Calculated properties

Q: What does r2SCAN give for the barium europium oxide BaEuO2 (space group P4/nmm) (remark: the magnetic order is undecided)?
A: The net spin moment is 0.00 μB per atom.

Q: What does r2SCAN give for the erbium cobalt silicide ErCo2Si2 (space group I4/mmm) (remark: 4f moments left out)?
A: The net spin moment is 0.00 μB per atom.

Task: estimate the PBEsol result for the magnesium rhodium iridium phosphide Mg4Rh4Ir3P6 (space group Pm-3n).
Answer: net spin moment 0.00 μB per atom

Task: estimate the r2SCAN result for the potassium hafnium fluoride K2HfF6 (space group P-3m1).
Answer: net spin moment 0.00 μB per atom

Q: What does r2SCAN+rVV10 give for Fe3GeTe2 (space group P63/mmc)?
A: The net spin moment is 1.16 μB per atom.
In the lab, it shows a saturation moment per atom of 0.7391 μB (2 K, vibrating-sample magnetometry).

Q: What does r2SCAN give for intermetallic Rh2GaSn2 (space group P-3m1)?
A: The net spin moment is 0.00 μB per atom.

Q: What does r2SCAN+rVV10 give for Ba1 F1 Sb1 Zn1 (space group P4/nmm)?
A: The net spin moment is 0.00 μB per atom.

Task: estimate the PBEsol result for intermetallic MnNi2Cu2 (space group I4/mmm).
Answer: net spin moment 0.00 μB per atom

Q: What does r2SCAN give for CuSe (space group P-6m2)?
A: The net spin moment is 0.00 μB per atom.

Q: What does r2SCAN give for Ge1 N12 Si10 (space group I-43m)?
A: The net spin moment is 0.00 μB per atom.

Q: What does PBEsol give for the calcium rhodium germanide CaRhGe (space group Pnma)?
A: The net spin moment is 0.00 μB per atom.

Q: What does r2SCAN give for Gd4RuP3 (space group Pm-3m) (remark: the magnetic order is undecided)?
A: The net spin moment is 3.44 μB per atom.

Task: estimate the r2SCAN+U result for alpha-NaFeO2 (space group R-3m).
Answer: net spin moment 0.00 μB per atom
In the lab, it shows a saturation moment per atom of 1.25 μB (in a saturating field, pulsed-field magnetization to 25 T).

Task: estimate the r2SCAN+rVV10 result for the thallium copper thorium selenide TlCuThSe3 (space group Cmcm).
Answer: net spin moment 0.00 μB per atom

Q: What does r2SCAN+rVV10 give for CsS2 (space group Cm)?
A: The net spin moment is 0.00 μB per atom.

Task: estimate the r2SCAN result for C1 Sb2 Zr2 (space group P-3m1).
Answer: net spin moment 0.00 μB per atom

Task: estimate the r2SCAN result for the copper sulfide CuS (space group P63mc).
Answer: net spin moment 0.00 μB per atom

Q: What does r2SCAN+rVV10 give for BaSi2 (space group P6/mmm)?
A: The net spin moment is 0.00 μB per atom.

Task: estimate the r2SCAN+rVV10 result for the strontium thorium iodide SrThI6 (space group P-31c).
Answer: net spin moment 0.00 μB per atom

Q: What does r2SCAN+rVV10 give for the thallium oxide Tl2O (space group P-3m1)?
A: The net spin moment is 0.00 μB per atom.

Q: What does r2SCAN give for Ni4BiSb3 (space group Pmm2)?
A: The net spin moment is 0.00 μB per atom.

Q: What does r2SCAN+rVV10 give for the silver zinc gallium sulfide AgZn2GaS4 (space group I-4)?
A: The net spin moment is 0.00 μB per atom.

Task: estimate the r2SCAN result for the cesium bismuth fluoride Cs2BiF5 (space group P-1).
Answer: net spin moment 0.00 μB per atom

Q: What does r2SCAN give for cubic SrTiO3 (space group Pm-3m)?
A: The net spin moment is 0.00 μB per atom.